{"compound": "CuO", "space_group": "P63/mmc", "method": "r2SCAN+rVV10", "volume [Å³/atom]": 12.1, "measured": "CuO (C2/c): volume = 10.11 Å³/atom (diffraction)"}
{"compound": "Hf2ZrNbO8", "space_group": "P-4m2", "system": "-1.5% uniaxial strain along [110]", "method": "MACE-MPA-0 (machine-learned potential)", "volume [Å³/atom]": 11.2}
{"compound": "orthorhombic B3P2N", "space_group": "Cmc21", "method": "r²SCAN", "volume [Å³/atom]": 9.7}
{"compound": "hexagonal zinc(II) sulfide", "space_group": "P6222", "method": "PET-OMAD-S (machine-learned potential)", "volume [Å³/atom]": 17.3, "measured": "ZnS (4-layer polytype, P63mc): volume = 19.81 Å³/atom (diffraction)"}
{"compound": "hexagonal KLaO2", "space_group": "P63/mmc", "system": "pressurized to 1.5 GPa", "method": "SCAN", "volume [Å³/atom]": 21.6, "measured": "KLaO2 (R-3m) at ambient pressure: volume = 18.49 Å³/atom (diffraction)"}
{"compound": "WMoS4", "space_group": "Pmma", "system": "at 1 GPa", "method": "PBE+D3(BJ)", "volume [Å³/atom]": 17.1}
{"compound": "monoclinic ordered Ni2In1.5Al1.5", "space_group": "P2/m", "method": "MACE-MPA-0 (machine-learned potential)", "volume [Å³/atom]": 16.0}
{"compound": "cristobalite-type aluminum orthophosphate", "space_group": "I-4", "method": "MACE-MPA-0 (machine-learned potential)", "volume [Å³/atom]": 16.4, "measured": "AlPO4 (P3121): volume = 12.89 Å³/atom (diffraction)"}
{"compound": "Mg2CdZn2O5", "space_group": "R3m", "system": "-3% uniaxial strain along [0001]", "method": "r²SCAN", "volume [Å³/atom]": 12.5}
{"compound": "trigonal Sn2Ge3Pb7", "space_group": "P3m1", "method": "rSCAN", "volume [Å³/atom]": 35.7}
{"compound": "CaMnFeP2", "space_group": "I-4m2", "system": "+2% biaxial strain in the (001) plane", "method": "GGA-PBE", "volume [Å³/atom]": 15.1}
{"compound": "orthorhombic AlGa5P6", "space_group": "C222", "system": "biaxially strained by +2.4% in the (001) plane", "method": "r²SCAN", "volume [Å³/atom]": 20.8}
{"compound": "Zn2SnSiO6", "space_group": "R3", "method": "PET-OMAD-S (machine-learned potential)", "volume [Å³/atom]": 10.2}
{"compound": "rhombohedral iron sesquioxide", "space_group": "R-3c", "system": "biaxially strained by -1% in the (0001) plane", "method": "rigid-ion Morse (force field)", "volume [Å³/atom]": 9.4, "measured": "unstrained Fe2O3 (R-3c): volume = 10.06 Å³/atom (diffraction)"}
{"compound": "hexagonal Ru9Re", "space_group": "P-6m2", "method": "GGA-PBEsol", "volume [Å³/atom]": 13.6}
{"compound": "1T-palladium ditelluride", "method": "MACE-MPA-0 (machine-learned potential)", "volume [Å³/atom]": 25.4, "measured": "volume = 23.90 Å³/atom (113 K, diffraction)"}